DFT results

ZnGeN2 (R-3m) (-3.6% biaxial strain in the (0001) plane, other dimensions held) was studied in PBE0@PBE, where its calculated E_g (direct) equals 3.379 eV. In the lab, unstrained ZnGeN2 (Pna21) shows a band gap of 3.2 eV (powder, diffuse reflectance at room temperature). cubic Na₂S was studied in GW (G₀W₀@PBE), where its calculated E_g (direct) equals 4.217 eV. Within r2SCAN meta-GGA, rhombohedral GeTe (under 1 GPa) is found to have a calculated E_g (direct) of 0.717 eV. rhombohedral TlBiTe₂ (R-3m) was studied in HSE06 hybrid DFT, where its calculated E_g (direct) equals 0.295 eV. tetragonal BaCu₂Se₂ (I4/mmm) (-1.5% biaxial strain parallel to (001)) was studied in DFT (PBEsol), where its calculated E_g (direct) equals 0.252 eV. Experiment gives unstrained BaCu2Se2 (Pnma) a band gap of 1.63 eV (diffuse reflectance). Within GLLB-SC, zinc-blende CdS (F-43m) (+1.2% biaxial strain in the (001) plane) is found to have a calculated E_g (direct) of 2.267 eV. Measurements on unstrained CdS (sphalerite, F-43m) find a band gap of 2.42 eV (298 K). Within mBJ, rhombohedral NaN₃ (R-3m) (under 10 GPa) is found to have a calculated E_g (direct) of 5.246 eV. Within HSE06@PBE, 1T-SnS₂ (under uniaxial strain of -0.75% in the [1-100] direction) is found to have a calculated E_g (direct) of 2.650 eV. In experiments on unstrained SnS2 (CdI2 type, P-3m1), the smallest direct gap is 2.88 eV (single crystal, forbidden direct transitions, optical absorption).